Computed values

Crystal; Space group; Functional; Result; experimental value
tetragonal Rb2WSCl5; I4mm; r2SCAN+U+rVV10; max. atomic-sphere spin moment ms 0.66 μB; -
orthorhombic NaFeF3; Cmcm; r2SCAN+U; "max. atomic-sphere spin moment ms 3.47 μB; mean spin splitting ⟨ΔEs⟩ of the filled bands (topmost 1 eV) 0.000 eV; average spin splitting in the lowest 1 eV of unoccupied states 0.003 eV; total energy of the lowest non-AM ordering minus that of the lowest AM ordering 0.0 meV per magnetic atom"; NaFeF3 (Pnma): ordered moment 4.242 μB (for Fe, powder neutron diffraction)
Sr3CoON2; P4/mmm; r²SCAN; max. atomic-sphere spin moment ms 2.06 μB; -
triclinic AuCm3O6; P-1; r²SCAN; max. atomic-sphere spin moment ms 6.42 μB; -
monoclinic Ca2Tc3O8; C2/m; r²SCAN; max. atomic-sphere spin moment ms 1.71 μB; -
RbMnCl3; Pm-3m; r2SCAN+U; max. atomic-sphere spin moment ms 4.47 μB; RbMnCl3 (phase not stated): ordered moment 3.9 μB (for Mn, 4.2 K, from (100)+(003)+(101) magnetic lines, neutron diffraction)
monoclinic LiTlIrF6; C2/c; r²SCAN; max. atomic-sphere spin moment ms 0.50 μB; -
monoclinic Sr3Fe2IrO9; C2/m; r2SCAN+U; max. atomic-sphere spin moment ms 3.89 μB; -
monoclinic Zn2MnO3; Cc; r2SCAN+U; "max. atomic-sphere spin moment ms 4.01 μB; mean spin splitting ⟨ΔEs⟩ of the filled bands (topmost 1 eV) 0.015 eV; average spin splitting in the lowest 1 eV of unoccupied states 0.008 eV; total energy of the lowest non-AM ordering minus that of the lowest AM ordering 0.6 meV per magnetic atom"; -
YTi5; P-62m; r²SCAN; "max. atomic-sphere spin moment ms 0.76 μB; mean spin splitting ⟨ΔEs⟩ of the filled bands (topmost 1 eV) 0.020 eV; average spin splitting in the lowest 1 eV of unoccupied states 0.023 eV"; -
tetragonal GdZnSbO; P4/nmm; r²SCAN; max. atomic-sphere spin moment ms 6.86 μB; -
Tl2MgNpSe4; P2/m; r2SCAN+rVV10; max. atomic-sphere spin moment ms 3.07 μB; -
cubic VCo2Zn; Fm-3m; r²SCAN; max. atomic-sphere spin moment ms 1.35 μB; -
GaTi2V2S8; Imm2; r²SCAN; "max. atomic-sphere spin moment ms 1.74 μB; total energy of the lowest non-AM ordering minus that of the lowest AM ordering -141 meV per magnetic atom"; -
monoclinic KFe3(CO3)4; C2; r2SCAN+U; max. atomic-sphere spin moment ms 4.00 μB; -
LaSc2Ag2; P4/mbm; r²SCAN; max. atomic-sphere spin moment ms 0.15 μB; -